Calculated properties

[DFT (r2SCAN)] NaAgCdGeSe₄ (space group I-4, #82) (remark: without LO-TO splitting): top optical phonon = 273 cm⁻¹
[DFT (r2SCAN)] Ce₄Mn₄SiGe₃ (space group I4mm, #107), pressure: 10 GPa (remark: without LO-TO splitting): top optical phonon = 386 cm⁻¹
[DFT (PBEsol)] AlAs (space group P4₂/mnm, #136) (remark: without LO-TO splitting): top optical phonon = 373 cm⁻¹ [measured: AlAs (zinc blende, F-43m): highest zone-centre phonon = 363 cm⁻¹ (Raman)]
[hybrid DFT (HSE06)] CaYAuAg (space group F-43m) (remark: without LO-TO splitting): top optical phonon = 198 cm⁻¹
[MACE-MPA-0 (machine-learned potential)] Zr₂PdSb₃ (space group P-4m2, #115) (remark: without LO-TO splitting): top optical phonon = 163 cm⁻¹
[r²SCAN+rVV10] YGaI₄ (space group C2/m, #12) (remark: without LO-TO splitting): top optical phonon = 178 cm⁻¹
[DFT (PBEsol)] Mo3Cr (space group Immm), +2% biaxial strain in the (001) plane, other dimensions held (remark: without LO-TO splitting): top optical phonon = 266 cm⁻¹
[DFT (PBEsol)] LaY₂NC₂ (space group P-3m1, #164), under biaxial strain of +1% in the (0001) plane (remark: without LO-TO splitting): top optical phonon = 452 cm⁻¹